DFT results

Crystal, Symmetry, Case, Theory, Remark, Calculated direct band gap [eV], measured
trigonal ordered Ga0.625Al0.375Se, P3m1, +2% equibiaxial strain in (0001), HSE06@PBE, -, 1.561, -
chalcopyrite InLiSe2, -, -, DFT (LDA), -, 1.512, "InLiSe2 (orthorhombic, Pna21): band gap = 2.86 eV (direct)"
hexagonal NbGaC2, P63mc, -, PBE0, -, 2.352, -
BaPbZr2O6, Pmm2, -, DFT (LDA), -, 3.416, -
monoclinic Zn4S3O, Cm, -, HSE06@PBE, -, 1.874, -
rhombohedral AlLa3O6, R-3, -, vdW-DF-cx, -, 3.902, -
monoclinic CdSnO2, P21/m, -, PBEsol0, doubtful, 2.345, -
ScZn2Se3F, P-6m2, at 8 GPa, GW (G₀W₀@PBE), -, 2.492, -
trigonal Sc2Ge2Te5, P-3m1, under +2.25% shear between [1-100] and [0001], DFT (LDA), -, 0.801, -
SnZnO2, P4mm, -, GLLB-SC, -, 3.115, -
Ba2SrCaTi4O12, I4/mmm, +1% biaxial strain in the (110) plane, PBE0, -, 4.100, -
LiScF4, R-3m, +1.5% shear strain between [0001] and [1-100], vdW-DF2, -, 5.560, -
beta-NaS, P63/mmc, +1% biaxial strain in the (0001) plane, HSE06@PBE, -, 2.349, -
tetragonal Hf2LaKSe6, P4/mmm, -, DFT-PBE, doubtful: the gap is so narrow that the bands may be crossed or inverted, 0.464, -
monoclinic ordered In0.5Ga0.5P0.25As0.75, Pm, -2.4% equibiaxial strain in (001), DFT-PBEsol, doubtful: the gap is so narrow that the bands may be crossed or inverted, 0.081, -
α-cristobalite SiO2, P41212, -, HSE06@PBE, -, 7.569, "SiO2 (P42/mnm): optical gap = 8.75 eV (single crystal, 290 K, optical absorption threshold)"